Simulation summary

compound	space group	case	functional	remark	result	lab value
NaFeAsO4	Pnma	-	HSEsol	not the ground state	theoretical band gap 2.17 eV	-
rock-salt hafnium(IV) carbide	Fm3̄m, No. 225	-	DFT (PBEsol)	-	Poisson's ratio (Hill average) 0.197; longitudinal speed of sound in a polycrystal 6.298 km/s; transverse speed of sound in a polycrystal 3.868 km/s; elastic Debye temperature 552.0 K	Poisson's ratio = 0.18 (cubic), Debye temperature = 461 K (NaCl type, 298 K, diffraction, X-ray Debye-Waller factors)
MnHfO₃	R3c, No. 161	-	DFT (PBE)	-	lattice constant a 5.384 Å; lattice constant c 14.47 Å; density 7.719 g/cm³; mean distance to the nearest neighbour 2.064 Å; shortest distance from Hf to its first shell of neighbours 2.055 Å; longest distance from Hf to its first shell of neighbours 2.151 Å	-
Cd₄SnSiO₈	F4̄3m, No. 216	-	DFT (PBE)	doubtful	hole mass (harmonic mean over directions) 1.389 m_e	-
GdScTe₂	R3̄m, No. 166	ε_[11̄00] = +1.6%, uniaxial	DFT (PBEsol)	-	volume 26.8 Å³ per atom	-
Cs2ZrPAs	Immm	-	DFT (PBE)	-	density of states within about 0.2 eV of the Fermi level 1.140 states/eV per atom	-
zinc-blende boron nitride	-	-	HSE06 hybrid DFT	-	theoretical smallest direct gap 10.54 eV	BN (hexagonal (h-BN), P63/mmc): smallest direct gap = 6.45 eV (film, doped, 300 K, photocurrent excitation spectroscopy)
BaSrGe₂O₆	P4/mmm, No. 123	-	MACE-MPA-0 (machine-learned potential)	without LO-TO splitting	highest zone-center phonon 617 cm⁻¹	-
tetragonal germanium disulphide	I4̄2d, No. 122	-	GW (G0W0 from PBE)	-	theoretical smallest direct gap 3.718 eV	-
HfW₂TiO₈	Pm, No. 6	ε_[010] = -2%, uniaxial	DFT (PBEsol)	-	density of states within about 0.4 eV of the Fermi level 0.344 states/eV per atom; energy relative to the unstrained cell 4.599 meV/atom; uniaxial stress, positive in tension -6.325 GPa	-
rhombohedral elemental antimony	R3̄m, No. 166	(0001) in-plane biaxial strain of -1%	r2SCAN+D4	doubtful: the k-mesh, or the interpolation on it, may be too coarse	density of states within about 0.2 eV of the Fermi level 0.087 states/eV per atom	-
tungstia	Pm3̄m, No. 221	ε_[001] = -0.8%, uniaxial	WC	-	lowest optical phonon at the zone centre (negative if imaginary) -256.7 cm⁻¹	-
GaAlPAs	Pmm2, No. 25	ε_[010] = -0.8%, uniaxial	rSCAN	-	volume 21.6 Å³ per atom	-
Ta2SiGe	Pmm2	+1.5% uniaxial strain along [010]	DFT (PBEsol)	-	volume 16.1 Å³ per atom	-
NaSrIn₃P₄	P4̄3m, No. 215	-	PET-OMAD-S+D3(BJ) (machine-learned potential)	-	bulk modulus 53 GPa	-
HfZrS₄	-	sheet, under an in-plane biaxial strain of +6%	DFT (PBE)	-	electron affinity 5.00 eV	-
GaAlNP	Pmm2, No. 25	-	MACE-MPA-0 (machine-learned potential)	-	volume 15.3 Å³ per atom	-
GaAl₃As₃Sb	R3m, No. 160	-	HSE06 hybrid DFT	-	theoretical smallest direct gap 1.027 eV	-
Hf₃TiO₈	Cmmm, No. 65	-	MACE-MPA-0 (machine-learned potential)	-	formation energy -3.46 eV per atom	-
L10 NiCu	-	(100) in-plane biaxial strain of +3%	DFT (PBE)	-	lattice constant c 3.715 Å; density 8.641 g/cm³; mean distance to the nearest neighbour 2.452 Å; shortest distance from Ni to its first shell of neighbours 2.452 Å; longest distance from Ni to its first shell of neighbours 2.579 Å	-
cubic strontium titanium trioxide	Pm3̄m, No. 221	-	DFT (PBE)	-	electron effective mass 0.58 electron masses	electron mass = 1.5 mₑ (a cyclotron mass, at a low temperature, by quantum oscillations, on electron-doped single crystals)
La2CoAlO6	P4/mmm	+2% biaxial strain in the (100) plane	MACE-MPA-0 (machine-learned potential)	-	energy relative to the unstrained cell 8.799 meV/atom; mean in-plane stress, positive in tension 5.985 GPa	-
SrCaHfAlO6	F-43m	-4.5% biaxial strain in the (001) plane, other dimensions held	optB88-vdW	-	density of states within about 0.2 eV of the Fermi level 0.407 states/eV per atom	-
Sr₂AsH	P4/mmm, No. 123	ε_biax = -3% in the (001) plane, all other strains zero	DFT (PBE)	-	mean distance to the nearest neighbour 2.658 Å; shortest distance from As to its first shell of neighbours 3.216 Å; longest distance from As to its first shell of neighbours 3.216 Å	-
LiNiOS	R3m, No. 160	-	RPBE	-	volume 12.1 Å³ per atom	-
V₂Se₅	I4/mmm, No. 139	-	MS2	-	density of states within about 0.2 eV of the Fermi level 0.708 states/eV per atom	-
Fe₂Co₂MnNi	P4/mmm, No. 123	-	MACE-MPA-0 (machine-learned potential)	-	formation energy 0.02 eV per atom	-
VCr₂AlO₆	R3, No. 146	(0001) in-plane biaxial strain of +1%	r2SCAN+rVV10	not the ground state	largest spin moment on one atom 2.488 μB	-
M'-type yttrium orthotantalate	-	ε_[100] = +1.6%, uniaxial	MACE-MPA-0+D3(BJ) (machine-learned potential)	-	volume 12.5 Å³ per atom	unstrained YTaO4 (P2/c): volume = 12.22 Å³/atom (diffraction)
SnSi₆C₇	R3m, No. 160	8 GPa	r2SCAN meta-GGA	-	hole mass (harmonic mean over directions) 0.611 m_e	-
CoPtNi₂Si₄	Pm, No. 6	(010) in-plane biaxial strain of -1%	PET-OMat-S (machine-learned potential)	-	volume 12.8 Å³ per atom	-
ZrNi₄As₂	P4₂/mnm, No. 136	(001) in-plane biaxial strain of -2%	PET-MAD-S 1.6 (machine-learned potential)	-	volume 12.9 Å³ per atom	-